First-principles data

1. MnP-type PdGe, +1% biaxial strain in the (010) plane: PET-MAD-S 1.6 (machine-learned potential) cell volume per atom 16.3 Å³/atom [experiment: unstrained PdGe (Pnma): volume = 15.75 Å³/atom (diffraction)]
2. Si2CSn (Pmm2), at 9 GPa: DFT-PBE cell volume per atom 16.4 Å³/atom
3. Sn$_{4}$Pt (No. 68), +1.5% biaxial strain in the (001) plane: MACE-MPA-0 (machine-learned potential) total energy per atom referenced to zero strain 3.432 meV atom⁻¹, half-trace of the in-plane stress tensor (compression negative) 1.438 GPa
4. LuYLa$_{2}$O$_{6}$ (No. 6), +1.6% biaxial strain in the (100) plane, other dimensions held: DFT-HSE06 theoretical lowest direct bandgap 5.548 eV
5. RePtTe$_{4}$ (No. 10): rev-vdW-DF2 electronic density of states near the Fermi level (within about 0.2 eV) 0.670 states/eV per atom, spin polarization near the Fermi level 9.59 %, maximum atom-resolved spin moment 0.569 μB
6. ZrY$_{2}$O$_{5}$ (No. 15): MACE-MPA-0+D3(BJ) (machine-learned potential) (remark: without LO-TO splitting) highest Γ-point phonon frequency 666 1/cm
7. CuAu-ordered InGaP$_{2}$, at 1.5 GPa: GW (G₀W₀@PBE) theoretical band-gap energy 1.69 eV [experiment: InGaP2 (phase not stated) at ambient pressure: band gap = 1.8 eV]
8. tetragonal BaTiO3 (P4mm), +2% uniaxial strain along [100], other dimensions held: DFT-r2SCAN theoretical band-gap energy 2.19 eV [experiment: unstrained BaTiO3 (tetragonal, P4mm): band gap = 3.3 eV]